Simulation summary

We ran r2SCAN, of the electrons alone, at long wavelengths on Tl2SnCl6 in #225 and found that its optical anisotropy Δn is 0.000 and its refractive index is 1.936. When it is measured, the refractive index is 1.886 (powder, at 589 nm, grain immersion in white light).

We ran DFT-r2SCAN on Pt3Al5Si in #156 and found that its atomic volume is 16.8 Å3/atom.

When CaTeO3 in Pnma is calculated with DFT-r2SCAN, the E_f is -2.10 eV per atom. Experiment gives CaTeO3 (phase not stated) a formation enthalpy of -1123 kJ/mol.

We ran DFT-PBEsol on α-Pt2Si and found that its total magnetic moment per atom is 0.00 Bohr magnetons per atom.

When Hf4N3 in #166 is calculated with DFT-PBEsol, the resistivity of a square wire of width 8 nm at 300 K is 44.8 μΩ·cm.

We ran DFT-PBEsol on HoAlSiO in #129 and found that its atomic volume is 16.8 Å3/atom.

We ran DFT-r2SCAN on LiTi2Ru3 in #164 and found that its calculated density is 8.21 g/cc, its E_hull (compound itself excluded from the hull) is 155 meV/atom, its atomisation energy per atom is 5.38 eV per atom and its Fermi-level density of states is 0.69 per eV per atom.

We ran DFT-r2SCAN on KSbSe2 in #166 and found that its high-frequency dielectric constant is 9.29, its lowest zone-centre optical mode frequency is 40 cm⁻¹ and its highest phonon frequency at Γ with the non-analytical term correction is 201 cm⁻¹.

When NaCu3TiSe4 in P-43m is calculated with DFT-HSE06, the calculated E_g is 2.39 eV.

We ran DFT-r2SCAN on CdTi3N2 in #194 and found that its atomic volume is 12.7 Å3/atom.

When HgBeGeSe4 in #82 is calculated with r2SCAN+rVV10, the E_f is -0.46 eV per atom.

We ran DFT-r2SCAN on Cu2CoRhO4 in C2/m and found that its atomic volume is 10.7 Å3/atom.

We ran DFT-r2SCAN on NaGe2N3 in #36 and found that its calculated density is 4.78 g/cc and its atomisation energy per atom is 4.21 eV per atom.

When RbEuCl3 in #221 is calculated with r2SCAN+rVV10, the calculated smallest direct gap is 0.56 eV.

We ran DFT-r2SCAN on Si12O23 in #1 (remark: or more) and found that its m*_e along the heaviest axis is 50 m₀ and its m_h* along the heaviest direction is 50 m₀.

We ran DFT-r2SCAN on Ca2GaNbO6 in #146 and found that its calculated density is 4.86 g/cc, its E_hull (compound itself excluded from the hull) is 4 meV/atom and its atomisation energy per atom is 6.00 eV per atom.